Calculated properties

Crystal & Space group & Case & Functional & Average volume per atom [A^3/atom] & experiment \\
\hline
ordered Mg0.5Zn0.5O & Pmn21, #31 & -1.6% [001] uniaxial strain & rigid-ion Morse (force field) & 11.8 & - \\
CsTiICl2 & P4/mmm, #123 & -0.75% [100] uniaxial strain & PET-OMat-S (machine-learned potential) & 31.6 & - \\
SnPb4CGe4 & R3m, #160 & - & MS2 & 28.5 & - \\
Ga2SeS & P63mc & -1% uniaxial strain along [1-100] & SevenNet-l3i5+D3(BJ) (machine-learned potential) & 23.0 & - \\
ordered Hf0.5Zr0.5O2 & Pc, #7 & at p = 12 GPa & DFT-PBE & 11.0 & - \\
6H-SiC & - & initialized in the P63mc phase & DFT-PBEsol & 10.3 & volume 10.36 Å³/atom (6-layer polytype, diffraction) \\
Cs2TlInF6 & Fm-3m, #225 & - & DFT-PBE & 22.3 & - \\
ordered Mg0.5Zn0.5Se & P63mc, #186 & - & PET-MAD-S 1.6 (machine-learned potential) & 24.5 & - \\
ordered Ga0.5Al0.5N & P3m1, #156 & - & PET-MAD-S 1.6 (machine-learned potential) & 10.9 & - \\
Ag2CdSnTe4 & I-42m, #121 & at p = 1 GPa & PET-MAD-S 1.6 (machine-learned potential) & 33.3 & - \\
B2 CoFe & Pm-3m, #221 & (001) plane strained biaxially by -3.6% & PET-OMat-S (machine-learned potential) & 11.2 & unstrained CoFe (Pm-3m): volume 11.66 Å³/atom (diffraction) \\
MgScGaSnN4 & Pm & - & DFT-PBEsol & 13.3 & - \\